DFT results

DFT (r2SCAN) run on Si5C (space group P3m1), at 6 GPa (remark: without LO-TO splitting) finished: highest optical phonon frequency at Γ = 761 1/cm
DFT (r2SCAN) run on tetragonal mercury(II) telluride (HgTe) (space group P42/mnm), +1.5% equibiaxial strain in (001) (remark: without LO-TO splitting) finished: highest optical phonon frequency at Γ = 132 1/cm [experiment: HgTe (zinc blende, F-43m): highest zone-centre phonon = 116 cm⁻¹ (film, 1.5 K, resonant Raman scattering)]
hybrid DFT (HSE06) run on KSnH (space group Ama2), -2% biaxial strain in the (001) plane (remark: without LO-TO splitting) finished: highest optical phonon frequency at Γ = 1550 1/cm
hybrid DFT (HSE06) run on monoclinic KNa2TlBrCl3 (space group Pm), +3% equibiaxial strain in (001) (remark: without LO-TO splitting) finished: highest optical phonon frequency at Γ = 155 1/cm
DFT (r2SCAN) run on Nb6Cr (space group C2/m), +1% uniaxial strain along [100] (remark: without LO-TO splitting) finished: highest optical phonon frequency at Γ = 230 1/cm
DFT (r2SCAN) run on tetragonal PbSi7C8 (space group P-4m2) (remark: without LO-TO splitting) finished: highest optical phonon frequency at Γ = 924 1/cm
SevenNet-0+D3(BJ) (machine-learned potential) run on rhombohedral WSTe (space group R3m) (remark: without LO-TO splitting) finished: highest optical phonon frequency at Γ = 351 1/cm
PET-OMAD-S (machine-learned potential) run on tetragonal ordered Hf0.25Zr0.75C (space group I4/mmm) (remark: without LO-TO splitting) finished: highest optical phonon frequency at Γ = 591 1/cm
MACE-MPA-0 (machine-learned potential) run on orthorhombic Zn3S2Se (space group Immm) (remark: without LO-TO splitting) finished: highest optical phonon frequency at Γ = 237 1/cm
DFT (PBEsol) run on tetragonal Sc4Au6CuAg (space group I4mm) (remark: without LO-TO splitting) finished: highest optical phonon frequency at Γ = 247 1/cm
DFT (PBEsol) run on LaCoH6 (space group R-3m), -0.5% biaxial strain in the (0001) plane (remark: without LO-TO splitting) finished: highest optical phonon frequency at Γ = 1928 1/cm
PET-OMat-S (machine-learned potential) run on rhombohedral NaMoCl6 (space group R-3) (remark: without LO-TO splitting) finished: highest optical phonon frequency at Γ = 345 1/cm